Calculated properties

Task: estimate the r2SCAN+U result for cubic Cu6CrO8Cl in Fm-3m, #225 (remark: the magnetic order is undecided).
Answer: maximum local moment m_max 2.10 μ_B, magnetisation μ0M 0.19 T, magnitude of the spin polarisation P at the Fermi energy 50 % and lowest energy among non-FM spin configurations, referenced to FM -8 meV per magnetic atom

Task: estimate the DFT (r2SCAN) result for monoclinic Sc2Zr3N4 in C2/m, #12.
Answer: D_calc 5.87 g cm⁻³, formation energy with respect to competing phases 57 meV per atom, E_coh 6.75 eV per atom and Fermi-level density of states 0.36 per eV per atom

Q: What does G0W0 from r2SCAN, with spin-orbit coupling where it matters, averaged at 300 K, over all directions give for cubic Cd2Ge3O8 in P4_332, #212?
A: The direction-averaged hole mass from G0W0 is 4.77 m₀.

Task: estimate the AMSET without the carriers' screening of phonons (r2SCAN's bands fitted to HSE06's, with spin-orbit coupling) result for cubic barium polonide in Fm-3m, #225.
Answer: electron mobility at room temperature (AMSET) 36 cm²/(V s), (S²σ)_max (n-type, T = 300 K, AMSET) 6.6 μW/(cm K²), n-type Seebeck coefficient S (10¹⁹ cm⁻³, 300 K, AMSET) -283 uV/K, maximum n-type thermoelectric figure of merit at room temperature for an assumed κL 0.16, electron mobility μe at room temperature along the second-highest-mobility axis (AMSET) 36 cm²/(V s) and polar optical phonon scattering rate of electrons in the pure crystal at room temperature 139.8 per ps

Q: What does r2SCAN+U+rVV10 give for monoclinic Li3Mn2Cl8 in C2/m, #12?
A: The D_calc is 2.64 g cm⁻³, the formation energy with respect to competing phases is 39 meV per atom and the Fermi-level density of states is 0.40 per eV per atom.

Q: What does G0W0 with spin-orbit coupling give for orthorhombic Mg2HgS3 in Fdd2, #43?
A: The calculated E_gap is 3.29 eV.

Q: What does Eliashberg theory (on r2SCAN's linear response, with PBEsol's spin-orbit correction) give for trigonal Ba2GaSn3 in P3m1, #156 (spin-orbit: if heavy)?
A: The superconducting critical temperature Tc (isotropic Migdal–Eliashberg, r2SCAN, with any spin–orbit coupling correction) is 3.2 K, the anisotropic Eliashberg Tc with the r2SCAN functional (incl. SOC correction, if any) is 3.4 K, the electron-phonon coupling constant λ is 0.854, the ω_log is 6.6 meV, the γ (r2SCAN, with SOC correction if any) is 8.51 mJ/(mol K²) and the London magnetic penetration depth of the defect-free crystal (r2SCAN plus any SOC correction) is 125 nm.

Task: estimate the G0W0 from r2SCAN (with r2SCAN's spin-orbit coupling added) result for LiTaO2 in P63/mmc.
Answer: calculated direct QP gap (G₀W₀+SOC) 2.62 eV and lowest direct bandgap relative to the fundamental bandgap (one-shot GW with spin-orbit interaction) 0.00 eV

Q: What does r2SCAN+U give for Y2FeCrO6 in P21/c?
A: The formation energy with respect to competing phases is 3 meV per atom.

Task: estimate the Boltzmann equation in r2SCAN+U result for CaLaMnNbO6 in Pc (remark: without scattering by spins).
Answer: lattice thermal conductivity anisotropy κ_max/κ_min at room temperature (r2SCAN+U, BTE) 1.19, smallest principal value of the r2SCAN+U lattice thermal conductivity tensor at room temperature 2.10 W/(m·K) and average lattice thermal conductivity at room temperature from the Boltzmann transport equation with r2SCAN+U 2.32 W/(m·K)

Q: What does r2SCAN+rVV10 give for triclinic Cu2ZnSiTeS3 in P1, #1?
A: The bulk modulus B0 is 79 GPa.

Q: What does time-dependent r2SCAN give for cubic Cu6FeSnS8 in F-43m, #216?
A: The TDDFT principal electron energy-loss peak position is 19.9 eV.

Task: estimate the r2SCAN, harmonic result for AlB2-type yttrium diboride.
Answer: maximum phonon frequency (r2SCAN) 683 cm⁻¹, lowest r2SCAN phonon frequency at zone-boundary points q = G/2 (negative if imaginary) 148 cm⁻¹, r2SCAN ratio of the top to the bottom of the first phonon gap (1 if gapless) 1.32 and harmonic ρc_v(298 K) from r2SCAN 2.454 MJ/(m³·K)

Q: What does hybrid DFT (HSE06) give for monoclinic CuAlTeSe in Cc, #9?
A: The volume is 24.7 Å³/atom.

Q: What does Boltzmann equation in the hybrid HSE06 give for HfTe4 in P4/mcc (remark: without scattering by electrons; metallic, and in good metals electrons carry most of the heat; the lattice part leaves out scattering by electrons, so may be too high)?
A: The charge-carrier thermal conductivity LσT at room temperature calculated with r²SCAN is 9.30 W/(m·K), the lattice thermal conductivity anisotropy ratio κ_max/κ_min at room temperature (BTE, HSE06) is 1.69, the HSE06 Boltzmann-transport lattice thermal conductivity κl along the poorest-conducting direction at room temperature is 2.84 W/(m·K) and the directionally averaged HSE06 κL at room temperature is 3.5 W/(m·K).

Q: What does hybrid DFT (HSE06) give for wolframite-type indium orthotantalate?
A: The volume is 12.1 Å³/atom.
Measurements on it find a volume of 11.98 Å³/atom (diffraction).

Task: estimate the HSE06, on the structure from r2SCAN, of the electrons alone, at long wavelengths result for monoclinic tetraboron carbide in Cm, #8.
Answer: birefringence at the HSE06 level 0.035 and refractive index n (HSE06) 2.550
Measurements on B4C (trigonal, R-3m) find a refractive index of 3.231 (at 589 nm).

Q: What does DFT (r2SCAN) give for Mg2ZnSe2S in Cmc21?
A: The clamped-ion permittivity ε∞ computed with the r2SCAN functional is 4.62.

Q: What does DFT (r2SCAN) give for chromium(III) vanadate-III?
A: The D_calc is 4.03 g cm⁻³, the formation energy with respect to competing phases is -4 meV per atom and the E_coh is 5.74 eV per atom.

Task: estimate the r2SCAN with the coupling to phonons result for Y4ZnS2 in Cmcm.
Answer: γ (r2SCAN, with SOC correction if any) 21.22 mJ/(mol K²)

Task: estimate the DFT (r2SCAN) result for hexagonal Hf9Re4As in P6_3/mmc, #194.
Answer: D_calc 14.61 g cm⁻³, formation energy with respect to competing phases -35 meV per atom, E_coh 6.91 eV per atom and Fermi-level density of states 0.64 per eV per atom

Q: What does r2SCAN with spin-orbit coupling give for Ga4Bi3As in P-43m?
A: The E_inv (r2SCAN, negative for inverted bands) is -1.56 eV.

Q: What does DFT (r2SCAN) give for orthorhombic LaNi4Rh in Cmmm, #65?
A: The net spin moment is 0.37 μB per atom.

Task: estimate the r2SCAN's bands fitted to HSE06's (with spin-orbit coupling) result for MgZn4Se5 in P3m1.
Answer: bandgap of the input band structure (HSE06 with SOC) 2.38 eV